DFT results

r2SCAN run on AgBiSF2 in Cmcm finished: volume = 20 A^3/atom
r2SCAN run on EuNiGeSi in Cmcm finished: volume = 18 A^3/atom
r2SCAN run on Au5Zn3 in Cmmm finished: volume = 16 A^3/atom
r2SCAN run on Bi4(Te2O10)(IO3)2Cl2 in Cc finished: volume = 17 A^3/atom [observed: volume = 16.33 Å³/atom (293 K, diffraction)]